Calculated properties

When Cl substituting for O (5-fold site) in Sr2ZnTeO6 (C2/m) (1 in 24) is calculated with PBEsol, the computed maximum bandgap in the neighbourhood of the Fermi energy is 1.186 eV and the computed HOMO-LUMO gap is 0.000 eV. In experiments on undoped Sr2ZnTeO6 (C2/m), the band gap is 4.14 eV (powder, 298 K, diffuse reflectance).